DFT results

LaErO3 (Pnma) by DFT-HSE06 (remark: 4f levels left out) -> calculated bandgap energy 6.4 eV
trigonal Mg₂O₃V (#164) by DFT-HSE06 -> calculated bandgap energy 3.1 eV
kesterite AgCuSe₄SnZn by DFT-HSE06 -> calculated bandgap energy 0.8 eV [lab value: AgCuSe4SnZn (alloy, I-4): band gap 1.12 eV (film)]
cubic F₂Sn (#225) by PBE0 -> calculated bandgap energy 5.1 eV
LiGe3AsTe5 (R3m) by HSE06+D3 -> calculated bandgap energy 0.6 eV
monoclinic S₄Sn₃ (#12) by evGW0 -> calculated bandgap energy 0.9 eV
tetragonal Ag₂HgSnTe₄ (#121) by DFT-HSE06 -> calculated bandgap energy 0.3 eV
trigonal BiSiTe₃ (#162) by G0W0 with spin-orbit coupling -> calculated bandgap energy 0.4 eV [lab value: BiSiTe3 (R-3): band gap 0.25 eV (infrared absorption edge)]
triclinic Ag₈Cd₁₅Ga₈PbS₃₂ (#1) by r2SCANh -> calculated bandgap energy 2.0 eV
tetragonal CdMg₂Te₅Zn₂ (#119) by DFT-HSE06 -> calculated bandgap energy 2.3 eV
monoclinic Mn₃O₈Pb₂ (#12) by r2SCAN+rVV10 -> calculated bandgap energy 1.6 eV
orthorhombic NbO₈Te₂Y (#64) by DFT-HSE06 -> calculated bandgap energy 4.0 eV